{"compound": "CuNiSi4", "space_group": "No. 166", "method": "PBEsol", "electronic DOS in a window of about ±0.2 eV centered on the Fermi energy [states/eV per atom]": 0.305, "G_VRH [GPa]": 23.17, "polycrystalline Young's modulus (Hill) [GPa]": 65.81, "C11 [GPa]": 179.9, "C12 [GPa]": 113.3, "C13 [GPa]": 123.0}
{"compound": "AuGa2In", "space_group": "No. 123", "system": "on the lattice of AuInSn2", "method": "PBEsol", "ρ_0λ along c [10⁻¹⁶ Ω m²]": 10.88}
{"compound": "AlInO4Zn", "space_group": "No. 74", "method": "PBEsol", "θ_D from the mean sound velocity [K]": 547.8}
{"compound": "AlNiZr2", "space_group": "No. 25", "method": "optB86b-vdW", "electronic DOS in a window of about ±0.2 eV centered on the Fermi energy [states/eV per atom]": 1.028, "average Fermi velocity [10⁵ m/s]": 1.926}
{"compound": "BiPTl2", "space_group": "No. 122", "method": "PET-OMAD-S (machine-learned potential)", "G_VRH [GPa]": 13.37, "polycrystalline Young's modulus (Hill) [GPa]": 35.93, "C11 [GPa]": 49.53, "C12 [GPa]": 33.94, "C13 [GPa]": 32.50, "C33 [GPa]": 48.46}
{"compound": "LuScO2S", "space_group": "P4mm", "method": "PET-OMat-S (machine-learned potential)", "C44 [GPa]": 9.90, "ν_H": 0.357}
{"compound": "Hf4AgCu", "space_group": "P4/mmm", "method": "LAK", "formation energy from the elements [eV atom⁻¹]": -0.1}
{"compound": "ZnCd3SSe2Te", "space_group": "Cm", "system": "+2% uniaxial strain along [010]", "method": "TASK", "calculated E_gap [eV]": 1.9}
{"compound": "O5SSbScZn2", "space_group": "No. 1", "method": "HSE06", "calculated E_gap [eV]": 3.0}
{"compound": "Ge2W", "space_group": "No. 180", "system": "on the lattice of CrGe2", "method": "r2SCAN", "nearest-neighbor distance averaged over all atoms [angstrom]": 2.564, "W-site bond length averaged over the 10 nearest neighbours [angstrom]": 2.635}
{"compound": "Cl6Cs2KTl", "space_group": "No. 225", "method": "DD-RSH-CAM", "calculated E_gap [eV]": 5.7}
{"compound": "BaMgPdZn", "space_group": "Cm", "method": "HSE12s", "cell volume per atom [Å³/atom]": 27}
{"compound": "LuAu2In", "space_group": "Fm-3m", "method": "r2SCAN+SOC", "cell volume per atom [Å³/atom]": 20, "expt.": "volume = 19.84 Å³/atom (diffraction)"}
{"compound": "ordered Ge0.25Si0.75", "space_group": "No. 42", "method": "r2SCAN", "ρ_calc [g cm⁻³]": 2.980, "nearest-neighbor distance averaged over all atoms [angstrom]": 2.362, "a-axis length [angstrom]": 3.878, "lattice constant b [angstrom]": 9.443, "lattice constant c [angstrom]": 9.549, "Ge-site bond length averaged over the 4 nearest neighbours [angstrom]": 2.405}
{"compound": "Ca2Cu3", "space_group": "No. 164", "method": "PET-MAD-S 1.6 (machine-learned potential)", "remark": "without LO-TO splitting", "maximum zone-center phonon frequency (no LO-TO splitting) [cm⁻¹]": 239}
{"compound": "AuC4CsN4Rb2", "space_group": "No. 9", "method": "HISS+SOC", "remark": "doubtful: the cell isn't fully relaxed", "cell volume per atom [Å³/atom]": 24}